Simulation summary

HSE06@PBE gives SnGeSi2O8 (space group Cmm2) (-3% uniaxial strain along [100], other dimensions held) a calculated smallest direct gap of 4.364 eV. GGA-PBE predicts that TiGeO4 (space group Pmn21) has a calculated smallest direct gap of 1.478 eV. optB88-vdW predicts that TiSiC₂ (space group P3m1) has a calculated smallest direct gap of 1.138 eV. Measurements on HfO2 (monoclinic, P21/c) find a smallest direct gap of 5.61 eV (powder, 300 K, diffuse reflectance). HSE06@PBE gives ferroelectric orthorhombic HfO₂ a calculated smallest direct gap of 6.475 eV. GGA-PBEsol gives GeSi3O8 (space group C2/m) (+1.5% biaxial strain in the (100) plane, other dimensions held) a calculated smallest direct gap of 3.410 eV. GGA-PBE gives Al₃P₂As (space group Imm2) a calculated smallest direct gap of 1.655 eV. HSE06@PBE gives InGaAlP₃ (space group P3m1) ((0001) biaxial strain, ε∥ = +2%, ε⊥ = 0) a calculated smallest direct gap of 1.724 eV. GW (G0W0@PBEsol) predicts that Zn4S3Se (space group P3m1) has a calculated smallest direct gap of 2.641 eV. HSE06@PBE predicts that In3GaSe4 (space group P3m1) (+0.75% uniaxial strain along [1-100]) has a calculated smallest direct gap of 0.899 eV. WC predicts that a 2D sheet of HfSSe (under an in-plane biaxial strain of +2.4%) has a calculated smallest direct gap of 1.599 eV. HSE06@PBE gives Dion–Jacobson layered perovskite CsLaNb₂O₇ (under uniaxial strain of -2% in the [100] direction) a calculated smallest direct gap of 3.729 eV. Measurements on ZrO2 (monoclinic, P21/c) find a smallest direct gap of 5.3 eV (electron energy loss spectroscopy). GW (G0W0@PBE) gives cubic ZrO₂ a calculated smallest direct gap of 5.196 eV.